Simulation summary

BrF6K [No. 166]
functional: PBEsol
calculated Eg (direct): 3.852 eV

GaInP2 [No. 156], at 1 GPa
functional: DD-r2SCANH
calculated Eg (direct): 1.549 eV
observed: GaInP2 (alloy, F-43m) at ambient pressure: band gap 1.9 eV (295 K)

Bi4Rh4SSe3 [No. 146], +1.6% [11-20] uniaxial strain
functional: HISS+SOC
calculated Eg (direct): 1.212 eV
ΔE vs. the undeformed cell: 2.728 meV/atom
tension-positive uniaxial stress: 2.677 GPa

Ga3BN2P2 [P-4m2]
functional: r2SCAN-L
calculated Eg (direct): 0.424 eV

PbS3Sr2 [No. 164]
functional: HSE06
calculated Eg (direct): 2.783 eV

kesterite Ag2SnTe4Zn, +2.25% equibiaxial strain in (001)
functional: HSEsol
calculated Eg (direct): 0.811 eV
ΔE vs. the undeformed cell: 4.551 meV/atom
⟨σ∥⟩ (tension positive): 1.021 GPa

F6K2Ti [No. 225]
functional: LDA
calculated Eg (direct): 5.160 eV

Cd4S3Te2Zn [No. 160]
functional: HISS+SOC
calculated Eg (direct): 0.640 eV
mh* (harmonic average over directions): 0.260 m_e

BeMgSe3Zn [No. 156]
functional: HISS
calculated Eg (direct): 3.673 eV

Al3As4Ga [No. 215]
functional: r2SCAN
calculated Eg (direct): 1.684 eV
observed: Ga0.25Al0.75As (alloy, F-43m): smallest direct gap 2.42 eV (300 K, Schottky barrier photoresponse)

Br6CdK2Sn [No. 146]
functional: Hartree-Fock
calculated Eg (direct): 8.805 eV

AlVO4 [F-43m], +2% biaxial strain in the (001) plane, other dimensions held
functional: DD-RSH-CAM
calculated Eg (direct): 8.281 eV

MgCd2HgTe4 [P-42m], at 4 GPa
functional: HISS
calculated Eg (direct): 2.044 eV

BaLiP [No. 194]
functional: HSE06
calculated Eg (direct): 1.704 eV

ClILi [No. 1]
functional: HSE06
calculated Eg (direct): 2.722 eV

Ca2Cd3Se4Te [Cm], +2.25% uniaxial strain along [100], other dimensions held
functional: CAM-B3LYP
calculated Eg (direct): 4.365 eV

O8P2SrZr [No. 12], at the lattice parameters of BaZrP2O8
functional: HSE06
calculated Eg (direct): 5.866 eV

Ag3SbTe3 [No. 161]
functional: PBEsol
calculated Eg (direct): 0.720 eV

Ag8F6S [No. 148], +0.5% equibiaxial strain in (10-10)
functional: r2SCAN+rVV10
calculated Eg (direct): 0.492 eV

AcLaNa2Se4 [No. 10], at the lattice parameters of Na2AcYSe4
functional: PBEsol
calculated Eg (direct): 2.029 eV

fluorite CeO2, -4.5% biaxial strain parallel to (110), zero out-of-plane strain
functional: r2SCAN0+SOC
calculated Eg (direct): 5.069 eV
observed: unstrained CeO2 (fluorite, Fm-3m): smallest direct gap 3.37 eV (powder, diffuse reflectance)

I2Sr2Te [No. 166]
functional: PBE0+SOC
calculated Eg (direct): 4.694 eV

ferroelectric orthorhombic HfO2, -3% [010] uniaxial strain
functional: HSE06
calculated Eg (direct): 6.155 eV
observed: unstrained HfO2 (monoclinic, P21/c): smallest direct gap 5.61 eV (powder, 300 K, diffuse reflectance)

LiO [No. 136], -1.6% [100] uniaxial strain
functional: BLYP
calculated Eg (direct): 3.348 eV
observed: unstrained LiO (P63/mmc): optical gap 3.0 eV (powder, 295 K, UV/Vis diffuse reflectance)

Al5GaN6 [No. 156], -3% axial strain along [0001] at fixed cross-section
functional: DD-RSH-CAM
calculated Eg (direct): 5.662 eV

MgTe4Zn3 [No. 215]
functional: optB86b-vdW
calculated Eg (direct): 1.281 eV
observed: MgTe4Zn3 (alloy, F-43m): band gap 2.4 eV (UV-vis-NIR transmittance)

Cd2SeTe2Zn [No. 119]
functional: mTASK
calculated Eg (direct): 2.032 eV

LuO4V [No. 63]
functional: HSE06
calculated Eg (direct): 4.868 eV
observed: LuO4V (I41/amd): band gap 3.8 eV (single crystal)

CuInTe2 [I-42d], -1% uniaxial strain along [100]
functional: HSE06
calculated Eg (direct): 1.010 eV
ΔE vs. the undeformed cell: 0.339 meV/atom
tension-positive uniaxial stress: -0.360 GPa
observed: unstrained CuInTe2 (I-42d): band gap 0.95 eV

Cu2Ga2STe3 [No. 5]
functional: LDA
calculated Eg (direct): 0.296 eV

Hf3SSe5 [P3m1], at 2 GPa
functional: HSE06+D3(BJ)
calculated Eg (direct): 1.991 eV

Se2Te [No. 166], +1.5% [1-100] uniaxial strain
functional: HSE06+D3
calculated Eg (direct): 0.583 eV
ΔE vs. the undeformed cell: 1.530 meV/atom
tension-positive uniaxial stress: 1.103 GPa